| compound | space group | case | method | remark | result | lab value |
|---|---|---|---|---|---|---|
| CuBe2AlSe4 | P2221 | - | HSE | - | magnetization M 0.0 μB/atom | - |
| Ca2Hg2FeO5 | R-3m | - | r²SCAN+U | - | magnetization M 0.0 μB/atom | - |
| Ga(SO4)F | Cm | - | r²SCAN+rVV10 | without LO-TO splitting | highest-frequency Γ mode without LO–TO splitting 1164 cm⁻¹ | - |
| CdSi4P4Cl2 | P63mc | - | r²SCAN+rVV10 | - | volume per atom 22 Å³/atom | - |
| β-B2O3 | - | - | G0W0 from r²SCAN | - | calculated difference between the direct and fundamental G0W0 band gaps without excitonic effects 0.27 eV | - |
| HfGeTe3 | C2/m | - | r²SCAN+rVV10 | - | E_form -0.5 eV per atom | - |
| Mn3Se4 | C2/m | - | r²SCAN | - | volume per atom 21 Å³/atom | - |
| Bi6Cd3Te2Cl8 | C2/m | - | r²SCAN+rVV10 | - | magnetization M 0.0 μB/atom | - |
| NaSnP | P63mc | - | HSE | - | calculated band gap 1.1 eV | band gap = 0.95 eV (powder, diffuse reflectance) |
| infinite-layer SrFeO2 | - | - | r²SCAN+U | - | largest local moment 3.38 μ_B; magnetization 0.00 T; energy advantage of parallel spin alignment over the best alternative arrangement -130 meV per magnetic atom | ordered moment = 3.6 μB (for Fe, at 10 K, by neutron diffraction, on a powder) |
| VCl2 | Pbcn | - | r²SCAN | - | calculated band gap 2.1 eV | - |
| B2 FeCo | - | transition: Curie | PBE force theorem, Monte Carlo | - | T_C from force-theorem J_ij 1762 K | Curie temperature = 980 °C, or 1253 K (ordered cubic, CsCl type) |